DFT results

- Pd6PtHg2Tl in Cmmm: r2SCAN bulk modulus 151 GPa
- CoO2 in Pa-3: r2SCAN bulk modulus 298 GPa
- AsEuFZn in #129: r2SCAN bulk modulus 62 GPa
- AgCuS in Cmcm: r2SCAN+rVV10 bulk modulus 54 GPa
- thulium osmium boride (TmOs3B2) in #191: PBE bulk modulus 262 GPa
- CdHgN8P4 in #81: r2SCAN bulk modulus 169 GPa
- Ag2STeTl2 in #31: r2SCAN+rVV10 bulk modulus 50 GPa
- intermetallic ScNiGa in #44, treated as non-magnetic: PBE bulk modulus 106 GPa
- intermetallic Zr2Bi in #59: PBE bulk modulus 96 GPa
- thorium manganese silicide (Th2MnSi3) in #191: r2SCAN bulk modulus 112 GPa
- ZrSiTe in P4/nmm: PBE bulk modulus 31 GPa [measured: bulk modulus 40.9 GPa (single crystal, high-pressure single-crystal X-ray diffraction)]
- ScF3 in P-3m1: r2SCAN bulk modulus 111 GPa [measured: ScF3 (Pm-3m): bulk modulus 60 GPa (powder, high-pressure diffraction in silicone oil)]
- Ag2HfCl6 in P-31c: r2SCAN+rVV10 bulk modulus 37 GPa
- CFN2Sc in #10: r2SCAN bulk modulus 69 GPa
- magnesium titanium vanadium nitride (MgTiV2N4) in #58: r2SCAN bulk modulus 287 GPa
- KLiS in P4/nmm: r2SCAN bulk modulus 31 GPa
- barium ruthenium phosphide (BaRu2P2) in #139: PBE bulk modulus 90 GPa
- barium trisulfide in #113: r2SCAN+rVV10 bulk modulus 42 GPa
- intermetallic Li2WAl in #129: r2SCAN bulk modulus 37 GPa
- Pa3P4 in I-43d: r2SCAN bulk modulus 134 GPa
- Lu7Ru2Te2 in Imm2, no spin: r2SCAN bulk modulus 74 GPa
- potassium sodium silicide (KNaSi8) in #10: r2SCAN+rVV10 bulk modulus 33 GPa
- lanthanum sulfide (La3S4) in #220, treated as non-magnetic: PBE bulk modulus 75 GPa [measured: La3S4 (I-43d): bulk modulus 74 GPa]
- IrPtSi in F-43m: PBE bulk modulus 237 GPa
- GeO4Ti in #65: r2SCAN bulk modulus 241 GPa
- Bi3ClO4 in #123: r2SCAN+rVV10 bulk modulus 78 GPa
- Ce3ThO8 in Cmmm: r2SCAN bulk modulus 193 GPa
- AlB2CoO6 in #148: PBE bulk modulus 205 GPa
- ScTi2ZnAl6 in Cmmm: r2SCAN bulk modulus 106 GPa
- magnesium niobium nickel boride (Mg2NbNiB4) in #166: r2SCAN bulk modulus 151 GPa
- ytterbium iridium arsenide (YbIrAs) in #189, treated as non-magnetic: r2SCAN bulk modulus 140 GPa
- europium gallium germanide (EuGaGe) in #194: r2SCAN bulk modulus 56 GPa